1. C4Cl3CoO4Sn (R3, No. 146): r2SCAN+rVV10 ΔE_f -0.88 eV/atom
2. V2Ru4ZnSi (P4/nmm, No. 129), (100) in-plane biaxial strain of +4.5%: MACE-MPA-0 (machine-learned potential) volume 14.0 Å3/atom
3. B19 WIr, under uniaxial strain of +1.2% in the [001] direction: r²SCAN volume 15.0 Å3/atom [experimental value: unstrained WIr (Pmma): volume 14.78 Å³/atom (diffraction)]
4. CrCo8 (I4/mmm, No. 139): PET-OMat-S (machine-learned potential) stiffness matrix element C44 151.2 GPa, Voigt-Reuss-Hill Poisson ratio ν_VRH 0.223, longitudinal sound velocity v_l (polycrystalline) 5.800 km s⁻¹, isotropic aggregate V_S 3.462 km s⁻¹, Debye temperature from elastic constants 514.7 K
5. C5FeSe5 (C2/c, No. 15), (100) biaxial strain, ε_∥ = +2%, ε_⊥ = 0: HSE calculated minimum vertical band gap 2.437 eV, direction-averaged hole mass m_h (harmonic mean) 1.116 m0
6. C12H36Cl12O6S6Tc3 (P-1, No. 2), at p = 3 GPa: r2SCAN+rVV10 length of lattice vector a 8.236 Å, lattice parameter b 8.540 Å, cell length c 12.62 Å, crystallographic density D_x 2.337 g cm⁻³, ⟨d_NN⟩ 1.403 Å, shortest bond length from Cl to its first coordination sphere 2.296 Å [experimental value: C12H36Cl12O6S6Tc3 (P-1): a = 8.703, b = 8.968, c = 13.901 Å (200 K, X-ray diffraction, on the paper's own axes)]
7. BaCu2O2 (I41/amd, No. 141): GGA-PBEsol volume 16.1 Å3/atom [experimental value: volume 16.48 Å³/atom (diffraction)]
8. HNiOF (R3m, No. 160), moments aligned ↑↑↓↓: MGGAC net magnetic moment μ 0.00 μB per atom
9. C4H12F4O2Se2Sn2 (P-1, No. 2), under uniaxial strain of -1.2% in the [100] direction: r2SCAN+D3(BJ) electron effective mass m* 1.49 m0
10. Co5Ni3Ag2 (Amm2, No. 38): SevenNet-l3i5 (machine-learned potential) volume 12.4 Å3/atom
11. CaAgTeF (P4/nmm, No. 129), under uniaxial strain of +1% in the [001] direction: r²SCAN volume 20.9 Å3/atom
12. Ni8PdAu3 (P-6m2, No. 187): GGA-PBEsol (remark: doubtful: two programs disagree under PBEsol) net magnetic moment μ 0.33 μB per atom